Calculations on InPdTi2 (P4/mmm) with DFT (PBEsol) yield an elastic constant C13 of 113.8 GPa, an elastic constant C33 of 197.1 GPa, an elastic constant C44 of 82.60 GPa, a Poisson's ratio (Hill) of 0.347, a longitudinal wave velocity of the polycrystalline aggregate of 5.027 km/s and a polycrystalline transverse sound velocity of 2.432 km/s. Calculations on Ba3HfSn2O9 (P-3m1) with DFT (PBEsol) yield a compression modulus of 158 GPa. Calculations on Pb2Ge2PAs3 (C2) with DFT (PBEsol) yield a formation enthalpy of 0.11 eV per atom. With SCAN+rVV10, we obtain for BiSeO (I4/mmm) (+2% axial strain in the [001] direction) an E_strain of 2.297 meV atom⁻¹ and a uniaxial stress (+ tensile, − compressive) of 1.939 GPa. With DFT (PBEsol), we obtain for InZn2Mg4 (R-3m) a min. optical phonon freq. at Γ (imag. as negative) of 73.45 cm^-1. With PET-OMAD-S (machine-learned potential), we obtain for Ga2S2Te (I41md) a cell volume per atom of 25.1 A^3/atom. Calculations on Mg2LaSi2 (I4/mmm) with DFT (r2SCAN) yield a phonon-induced electrical resistivity parallel to the basal plane at 300 K of 43.98 μΩ·cm, a phonon contribution to the c-axis resistivity at 300 K of 11.04 μΩ·cm, a λ_e-ph of 0.428 and an electronic mean free path at T = 300 K of 7.094 nm. Calculations on BaSrMgAs2 (Cmc21) with PET-OMAD-S (machine-learned potential) yield a formation enthalpy of -1.08 eV per atom. Calculations on Al7As2Sb5 (R3m) (+2% axial strain in the [11-20] direction) with DFT (PBEsol) yield an E_strain of 2.697 meV atom⁻¹ and a uniaxial stress (+ tensile, − compressive) of 1.568 GPa. With SCAN+rVV10, we obtain for Pt4S3Se2Te3 (P3m1) (remark: doubtful) an average DOS within approximately ±0.4 eV of the Fermi level of 0.410 states/eV per atom. With DFT (PBEsol), we obtain for YInCu (I4mm) a min. optical phonon freq. at Γ (imag. as negative) of 111.2 cm^-1, a phonon-induced electrical resistivity parallel to the basal plane at 300 K of 23.52 μΩ·cm, a phonon contribution to the c-axis resistivity at 300 K of 36.27 μΩ·cm, a λ_e-ph of 0.479 and an electronic mean free path at T = 300 K of 4.793 nm. Calculations on Zn4Co3Rh (P4/mmm) (constrained to the RhPt3Zn4 lattice) with PET-OMat-S (machine-learned potential) yield a min. optical phonon freq. at Γ (imag. as negative) of -35.83 cm^-1. Calculations on WTiTa2C3 (R3m) with PET-OMat-S (machine-learned potential) yield a formation enthalpy of -0.54 eV per atom. With HSEsol, we obtain for Pt3RhIr2Ti2 (Fmmm) a theoretical energy gap of 0.00 eV. Calculations on NaBiTi2O6 (Imm2) (on the lattice of NaBiHf2O6) with DD-RSH-CAM+SOC yield a theoretical energy gap of 4.91 eV. In the lab, unstrained Bi0.5Na0.5TiO3 (rhombohedral perovskite, R3c) shows a band gap of 3.3 eV. Calculations on Cd2Mg3Sr (P6/mmm) with DFT (r2SCAN) yield an average DOS within approximately ±0.2 eV of the Fermi level of 0.489 states/eV per atom, a Drude ħω_p (rms average over x, y and z) of 5.149 eV, a ħω_p,c of 5.341 eV, an orientation-averaged ρλ product of 14.55 10⁻¹⁶ Ω m² and a product of resistivity and electron mean free path along the c direction of 14.82 10⁻¹⁶ Ω m². With DFT (r2SCAN), we obtain for AlRh3 (Pm-3m) a λ_e-ph of 0.438 and an electronic mean free path at T = 300 K of 4.650 nm. With DFT (r2SCAN), we obtain for V2TiZrSi2 (P4mm) (constrained to the ZrTiTa2Si2 lattice) a min. optical phonon freq. at Γ (imag. as negative) of 129.5 cm^-1. With MACE-MPA-0 (machine-learned potential), we obtain for MgCdSSe (R3m) a formation enthalpy of -0.98 eV per atom. With DFT (PBEsol), we obtain for Zn2BaSi2 (P-3m1) a mass per unit volume of 4.743 g/cm3, a mean nearest-neighbor separation of 2.629 Å, a length of lattice vector a of 4.192 Å, a c-axis length of 7.461 Å and a ⟨d⟩ from the Zn site to its 4 NNs of 2.465 Å. With DFT (PBEsol), we obtain for PtRhTi2Si2 (P-6m2) (constrained to the Ti2RhPtGa2 lattice) (remark: without LO-TO splitting) a highest phonon wavenumber at q = 0 (without LO–TO splitting) of 300 cm^-1. Calculations on SnZrRa2O6 (Fm-3m) with PET-MAD-S 1.6 (machine-learned potential) yield a min. optical phonon freq. at Γ (imag. as negative) of 106.3 cm^-1. Calculations on BiMgBaBr (R-3m) with optB88-vdW yield a cell volume per atom of 35.8 A^3/atom. Calculations on Cs3FCl2 (P-3m1) with hybrid DFT (HSE06) yield a mass per unit volume of 3.594 g/cm3, a mean nearest-neighbor separation of 3.306 Å, a length of lattice vector a of 4.708 Å, a c-axis length of 11.76 Å and a ⟨d⟩ from the Cl site to its 6 NNs of 3.463 Å. With WC, we obtain for Pd2HfGe2 (I4/mmm) an average DOS within approximately ±0.2 eV of the Fermi level of 0.523 states/eV per atom. With N12, we obtain for In3Al3NP5 (P3m1) (at 1.5 GPa) a cell volume per atom of 20.3 A^3/atom. With optB86b-vdW, we obtain for CdYCsCl6 (P312) a cell volume per atom of 33.6 A^3/atom. With PET-OMat-S (machine-learned potential), we obtain for cadmium oxide (Fm-3m) (-0.8% axial strain in the [001] direction) a min. optical phonon freq. at Γ (imag. as negative) of 223.6 cm^-1. With r2SCAN-L, we obtain for BiCaAu (F-43m) a cell volume per atom of 27.9 A^3/atom. In the lab, BiCaAu (F-43m) shows a volume of 26.80 Å³/atom (diffraction). Calculations on Ag2B2TeS2Se (C2) with TPSS yield a cell volume per atom of 18.4 A^3/atom. Calculations on CuAg2GeS4 (I-4) (constrained to the Ag2CuSiS4 lattice) with HSE12s yield an average DOS within approximately ±0.2 eV of the Fermi level of 0.661 states/eV per atom. Calculations on tantalum diarsenide (P6_422) with DFT (r2SCAN) yield a compression modulus of 156 GPa.